GGA-PBE predicts that a substitutional Ga impurity at the Ni site in Ni2CoFe3 (space group Pmmm) (1 in 12) has a lattice constant a of 2.521 Å, a lattice constant b of 3.570 Å, a lattice constant c of 7.599 Å, a mean distance from the doped site to its 12 nearest neighbours of 2.562 Å and a change in volume per atom of 0.488 %.

GGA-PBE gives the (100) surface of SrCaTi2O6 (space group I-42m) (5.4 Å film) (remark: doubtful: it includes the strain energy of another functional's geometry) a surface energy of 0.81 J/m2.

GGA-PBEsol gives In4Ni (space group Ccce) a lattice constant a of 6.102 Å, a lattice constant b of 11.85 Å, a lattice constant c of 6.068 Å, a density of 7.845 g/cm³, a mean distance to the nearest neighbour of 2.650 Å and a shortest distance between two atoms of 2.650 Å.

HSE03 predicts that the (11-20) facet of In3PAsSb (space group P3m1) (4.4 Å film) has an electron affinity of 3.43 eV.

r²SCAN+rVV10 predicts that a neutral missing Sc atom (site 3 of 4) in Sc2GaN3 (space group P3m1) (36-atom cell) has a net spin moment of the cell of 3 μB and a largest spin moment on one atom of 0.624 μB.

GGA-PBEsol gives AlIn3P4 (space group Amm2) a lattice constant a of 4.083 Å, a lattice constant b of 8.166 Å, a lattice constant c of 11.54 Å, a density of 4.274 g/cm³, a mean distance to the nearest neighbour of 2.455 Å and a mean distance from In to its 4 nearest neighbours of 2.531 Å.

r²SCAN gives a neutral missing Ta atom (site 1 of 3) in Ta2ZrC3 (space group P2/m) (24-atom cell) a density of states within about 0.4 eV of the Fermi level of 0.210 states/eV per atom.

rev-vdW-DF2 predicts that a 2D sheet of boron nitride (space group P-6m2) (1 layer) (remark: doubtful) has a calculated band gap of 4.29 eV. Experiment gives BN (P-6m2) an optical gap of 5.83 eV (film, 1 layer, UV-vis absorption).

GGA-PBEsol gives a substitutional As impurity at the Si site in tetragonal tungsten silicide (1 in 18) (remark: doubtful: it includes the strain energy of another functional's geometry) a substitution energy of 1.32 eV.

GGA-PBE predicts that the (100) facet of PbScY (space group I4/mmm) (9.0 Å film) has a work function of 3.48 eV.

HSE06@PBE predicts that the (11-20) surface of AlBN2 (space group R3m) (5.7 Å film) has an electron affinity of 2.34 eV.

GGA-PBE gives the (111) facet of fcc zirconium (7.7 Å film) a surface energy of 1.54 J/m2. As measured, Zr (α (hcp), P63/mmc) has a mean surface energy of 1.9 J/m².

WC predicts that the (0001) facet of AlGaO3 (space group R-3) (17.9 Å film) has an ionization potential of 6.58 eV.

r²SCAN gives a neutral Zn self-interstitial in ZnMgSe2 (space group R3m) (28-atom cell, from the pure elements) (remark: doubtful: it includes the strain energy of another functional's geometry) a formation energy of 2.95 eV.

r²SCAN predicts that a neutral missing O atom (site 2 of 4) in Sn3HfO8 (space group Pmmm) (24-atom cell) has a mean outward shift of the defect site's first shell of neighbours of -0.062 Å and a largest shift of a host atom of 0.079 Å.

LDA predicts that a sheet of BiSb3SeTe5 (space group Cm) (1 layer) (remark: doubtful) has an ionization potential of 5.25 eV.

GGA-PBE predicts that RhRu (space group R-3m) (remark: doubtful: it includes the strain energy of another functional's geometry) has a formation energy of 0.07 eV/atom.

EAM (force field) gives the (0001) surface of hcp Co (space group P63/mmc) (7.9 Å film) a surface energy of 1.97 J/m2. In experiments on Co (β (HCP), P63/mmc), the mean surface energy is 2.1 J/m².

GGA-PBE predicts that the (11-20) facet of ZnHgS2 (space group P3m1) (6.0 Å film) has an electron affinity of 4.23 eV.

GGA-PBEsol predicts that neutral Cu at an interstitial site in WSiC2 (space group P3m1) (36-atom cell, from the pure elements) has a formation energy of 3.61 eV.

GGA-PBEsol predicts that Zn2STe (space group P3m1) has a lattice constant a of 4.038 Å, a lattice constant c of 6.646 Å, a density of 5.138 g/cm³, a mean distance to the nearest neighbour of 2.402 Å and a shortest distance between two atoms of 2.314 Å.

HSE06@PBE predicts that Al3InO6 (space group R3) has a calculated widest gap near the Fermi level of 5.174 eV and a calculated gap between filled and empty levels of 5.174 eV.

LAK predicts that the (110) facet of sodium lanthanum oxide (space group I41/amd) (10.2 Å film) has an electron affinity of 1.50 eV.

RPBE predicts that GeSiO4 (space group Pc) (remark: doubtful: it includes the strain energy of another functional's geometry) has a formation energy of -1.98 eV/atom.